First-principles data

## MgHgZn2O4 [P3m1, trigonal]
WC results
remark: doubtful: it includes the strain energy of another functional's geometry
formation energy from the elements: -1.51 eV atom⁻¹

## BaHfN2 [R3m, rhombohedral]
r²SCAN+rVV10 results
theoretical minimum vertical band gap: 2.584 eV
measured: BaHfN2 (P4/nmm): smallest direct gap = 2.18 eV (298 K, diffuse reflectance)